Calculated properties

PBEsol run on hexagonal Pd4GeTi (space group P-6m2, no. 187), at 3 GPa finished: volume = 14.5 Å^3/atom
optB88-vdW run on delafossite LuAgO2 (space group R-3m, no. 166) (remark: doubtful: the cell isn't fully relaxed) finished: volume = 15.9 Å^3/atom
PBE run on half-Heusler MnPdSb (space group F-43m, no. 216) finished: volume = 20.0 Å^3/atom; vs lab value: volume 20.16 Å³/atom (diffraction)
CHGNet 0.3.0 (machine-learned potential) run on tetragonal CrWCuGa (space group P4mm, no. 99), at 12 GPa finished: volume = 13.0 Å^3/atom
PBEsol run on K2PbIF6 (space group Fm-3m) finished: volume = 23.0 Å^3/atom
LDA run on tetragonal ordered Hf0.5Ti0.5O2 (space group I-4m2, no. 119), at 12 GPa finished: volume = 11.7 Å^3/atom
LDA run on tetragonal KAg2PS4 (space group I-42m, no. 121) finished: volume = 21.0 Å^3/atom; vs lab value: volume 22.56 Å³/atom (diffraction)
PBE run on monoclinic In3Cu5O4 (space group Pm, no. 6) finished: volume = 17.5 Å^3/atom
PBE run on tetragonal ordered Hf0.25Zr0.75O2 (space group I-42m, no. 121) finished: volume = 11.4 Å^3/atom
GFN1-xTB (tight binding) run on InGaN2 (space group Pmc21), -0.5% uniaxial strain along [001] finished: volume = 14.8 Å^3/atom
PET-OMat-S (machine-learned potential) run on hexagonal zinc telluride (ZnTe) (space group P63mc, no. 186) finished: volume = 29.6 Å^3/atom; vs lab value: ZnTe (F-43m): volume 28.08 Å³/atom (diffraction)
r²SCAN run on Al2AsP (space group P-4m2) finished: volume = 21.7 Å^3/atom
PET-OMat-S (machine-learned potential) run on Cr2AlB2 MAB phase, +0.5% biaxial strain in the (100) plane finished: volume = 9.5 Å^3/atom
LDA run on Pb2Sn8Se5Te5 (space group Cm), -2.4% biaxial strain in the (001) plane finished: volume = 27.8 Å^3/atom
SCC-DFTB (tight binding) run on silicon (Si) finished: volume = 20.3 Å^3/atom; vs lab value: volume 20.02 Å³/atom (diffraction)
MACE-MPA-0 (machine-learned potential) run on PbHfO3 (space group I4/m) finished: volume = 17.7 Å^3/atom; vs lab value: PbHfO3 (Pbam): volume 13.97 Å³/atom (diffraction)
r²SCAN run on cubic zirconium dioxide (space group Fm-3m, no. 225) finished: volume = 11.0 Å^3/atom; vs lab value: volume 10.99 Å³/atom (diffraction)
PBE+D3(BJ) run on V2WMoS8 (space group P-6m2), +2% uniaxial strain along [1-100] finished: volume = 17.1 Å^3/atom
PBEsol run on tetragonal Ga2AlPAs2 (space group I-4m2, no. 119), -3.6% biaxial strain in the (100) plane finished: volume = 20.8 Å^3/atom
r²SCAN run on monoclinic Ba2SrPb3O9 (space group Pm, no. 6) (remark: doubtful) finished: volume = 15.6 Å^3/atom
PBE+U run on monoclinic CaMn4O7 (space group C2/c, no. 15) finished: volume = 15.0 Å^3/atom
PBEsol run on orthorhombic PbTaO3Se (space group Amm2, no. 38) finished: volume = 19.9 Å^3/atom
PBEsol run on tetragonal BaNi2As2 (space group I4/mmm, no. 139), +3% uniaxial strain along [001] finished: volume = 19.4 Å^3/atom
PW91 run on α-Si3N4 (space group P31c) finished: volume = 10.8 Å^3/atom; vs lab value: volume 10.49 Å³/atom (diffraction)
MACE-MPA-0 (machine-learned potential) run on trigonal Al3NPAs (space group P3m1, no. 156), +2% biaxial strain in the (0001) plane finished: volume = 18.2 Å^3/atom
RPBE run on cubic Mg3GaAs (space group Pm-3m, no. 221) finished: volume = 26.2 Å^3/atom
PBEsol run on rhombohedral CaZn3O4 (space group R3m, no. 160), -3.6% uniaxial strain along [11-20] finished: volume = 12.5 Å^3/atom
rigid-ion Morse (force field) run on Ba3ZrTi2O9 (space group Pmm2) (remark: doubtful) finished: volume = 13.5 Å^3/atom
rigid-ion Morse (force field) run on ilmenite zinc metastannate finished: volume = 11.2 Å^3/atom
PET-MAD-S 1.6 (machine-learned potential) run on cubic perovskite LAO, -2% biaxial strain in the (001) plane finished: volume = 10.5 Å^3/atom; vs lab value: unstrained LaAlO3 (Pm-3m): volume 11.11 Å³/atom (diffraction)
vdW-DF-C09 run on monoclinic WAsI (space group Pm, no. 6), -1.5% biaxial strain in the (001) plane finished: volume = 22.3 Å^3/atom
PBE run on rhombohedral LaBiAl2O6 (space group R32, no. 155), -1.5% biaxial strain in the (0001) plane finished: volume = 10.9 Å^3/atom